Simulation summary

r²SCAN predicts that Ga₂Pd₂Ca (space group Fddd, #70) has a net spin moment of 0.00 μB/atom. r²SCAN gives the (01-1) surface of InVO4 (space group P-1) (remark: on (01−1), nearest to In and O) a dissociative adsorption barrier of gas-phase H₂ (r2SCAN) of 0.07 eV, an Ea(H₂* dissociation, r2SCAN) of 0.28 eV, a transition-state (TS) energy for H₂ splitting at the r2SCAN level of 0.07 eV and a dissociative chemisorption energy of H₂ with fragments on neighbouring sites at the r²SCAN level of -0.56 eV. r2SCAN+rVV10 gives Na5WSbSe8 (space group C2) an atomic volume of 27.5 A^3/atom. r²SCAN predicts that the (110) surface plane of CoLaGe (space group P2₁3, #198) (no spin) has a specific surface energy of 1.18 J/m2. r²SCAN gives Al₂Au₃Cu (space group Pmn2₁, #31) an atomic volume of 15.4 A^3/atom. r2SCAN+rVV10 predicts that ZnCuNiLiSb₂ (space group P4/nmm, #129) has an incompressibility of 76 GPa. r2SCAN+rVV10 gives CaInN (space group P63mc) a G-modulus of 37 GPa and an E-modulus of 94 GPa. r²SCAN gives Al₈Cd₈MgNa₆P₁₆ (space group P1, #1) an E_f of -0.54 eV/atom. PBEsol predicts that B2 CoAl (space group Pm-3m) has an E_f of -0.62 eV/atom. As measured, it has a formation enthalpy of -108 kJ/mol, or -0.561 eV per atom (give or take 0.03, by calorimetry, though another measurement gave -0.694 eV). an optimally tuned hybrid with spin-orbit coupling gives CsAlO₄Te (space group Cmc2₁, #36) a calculated energy band gap of 6.37 eV. RPBE gives the (131) surface of YGe3 (space group Cmcm) (slab: large) an Ead of O using RPBE of -0.97 eV. PBEsol predicts that K₂SO₄ (space group Pnma, #62) has a ⟨γ⟩_Wulff of 0.29 J/m2, a relative area of the most exposed facet family in the Wulff construction of 24 %, a flatness of the equilibrium crystal shape of 1.12, an elongation of the equilibrium crystal shape of 1.01, an equilibrium crystal shape (ECS) sphericity Ψ of 0.94 and an energy of formation of a 5 nm nanocrystal of -1.927 eV/atom. r²SCAN gives Zr7In3N2 (space group Cmmm) a net spin moment of 0.00 μB/atom. r2SCAN+rVV10 predicts that CuSrSbSeS₂ (space group Pmn2₁, #31) has a mass per unit volume of 4.84 g/cm3, a decomposition energy (negative if stable) of 7 meV per atom and an energy of cohesion of 3.98 eV/atom. r²SCAN predicts that the (0001) surface of Be3TaN3 (space group P63/mmc) has a specific surface energy of 1.79 J/m2. r²SCAN predicts that Na₃BO₃ (space group P2₁/c, #14) has a net spin moment of 0.00 μB/atom. r2SCANh predicts that TcTi₇La₈Sb₈O₄₈ (space group P312, #149) has an atomic volume of 13.6 A^3/atom. r²SCAN predicts that InTi₇B₁₂Sb (space group P3m1, #156) has an E_f of -0.97 eV/atom. r2SCAN+rVV10 gives In4GeTe3S (space group Pa-3) an incompressibility of 34 GPa. r2SCAN+rVV10 predicts that Sc₇Sb₃Te₆ (space group P3̄1m, #162) has an E_f of -1.32 eV/atom. r²SCAN predicts that IrSrBa₂O₆ (space group C2/m, #12) has a net spin moment of 0.00 μB/atom. r²SCAN predicts that the (0001) surface plane of NiTbP (space group P6₃/mmc, #194) (no spin) has a work function φ of 2.57 eV. r²SCAN predicts that AlZnEr (space group P6₃mc, #186) has a G-modulus of 66 GPa and an E-modulus of 156 GPa. PBEsol gives Rb7Al6Si6 (space group Fmmm) an E_f of -0.05 eV/atom.